DFT results

When Rb2NaNiF6 (space group Fm-3m) is calculated with r2SCAN+U, the net magnetic moment is 0.30 μB per atom. When TcRhSi2 (space group P21) is calculated with the RPA on formation and cohesion (on PBEsol's orbitals), the formation energy by the RPA is -0.62 eV per atom and the cohesive energy by the RPA is 5.85 eV per atom. Measurements on SeTeU (PbCl2 type, Pnma) find a saturation moment per atom of 0.3 μB. We ran PBE on SeTeU (space group P4/nmm) and found that its net magnetic moment is 0.97 μB per atom. In the lab, Mn2O3 (phase not stated) shows a Curie-Weiss temperature of -188 K. We ran r2SCAN+U fit to orders on manganese(III) oxide (Mn2O3) (space group C2/c) (transition: Néel) and found that its Curie-Weiss temperature by the fit to orders is -8 K. When NbNi2Sb2Zn (space group I-42d) is calculated with r²SCAN, the mismatch between the filled Ni d states and copper's is 0.15 eV. We ran r²SCAN on Ni2Sc9Te8 (space group P-3m1) and found that its net magnetic moment is 0.02 μB per atom. We ran HSE06 on calcium cyanamide (CaCN2) (space group R-3m) and found that its net magnetic moment is 0.00 μB per atom. Experiment gives PtO2 (P-3m1) a band gap of 1.3 eV (film, optical). When rutile platinum dioxide (space group P4_2/mnm) is calculated with mBJ, the calculated band gap in mBJ is 0.11 eV.